DFT results

[HSE12s] ordered Mg₀.₅Hg₀.₅S [Pna2₁], (0 1 0) facet, 12.2 Å film: electron affinity = 3.97 eV
[sX-LDA] Zn₄BeS₅ [I4̄m2]: calculated min. direct gap = 3.547 eV, hole conductivity effective mass (directional harmonic mean) = 0.440 m_0
[LDA] CsBr, (10-10) film, about 13 Å thick, with K for the outermost Cs: valence band maximum below the vacuum level = 5.45 eV
[LDA] tetragonal double perovskite strontium zinc tungstate, (1 0 0) facet, 8.3 Å film (remark: doubtful: it includes the strain energy of another functional's geometry): surface energy per unit area = 1.59 J m-2
[r2SCAN] tetragonal silver indium selenide: calculated maximum gap around the Fermi energy = 0.396 eV, calculated energy gap between occupied and unoccupied states = 0.396 eV; vs experiment: band gap = 1.2 eV (powder, optical band gap)
[rVV10] TiP₂S₆ [R3], V_{Ti}⁰ center, 36-atom cell (remark: doubtful: the moment doesn't fit the electron count, so bands are partly filled on this k-mesh): net magnetic moment of the simulation cell (spin only) = 3.509 μB, maximum local spin moment = 0.213 μB
[HSE06] thallium triiodide [Pnma], (0 1 0) facet, 12.4 Å film: electron affinity = 4.04 eV
[HISS] ZnSn₂O₃ [Pmmn], isolated sheet, 2 layers: calculated E_g = 2.40 eV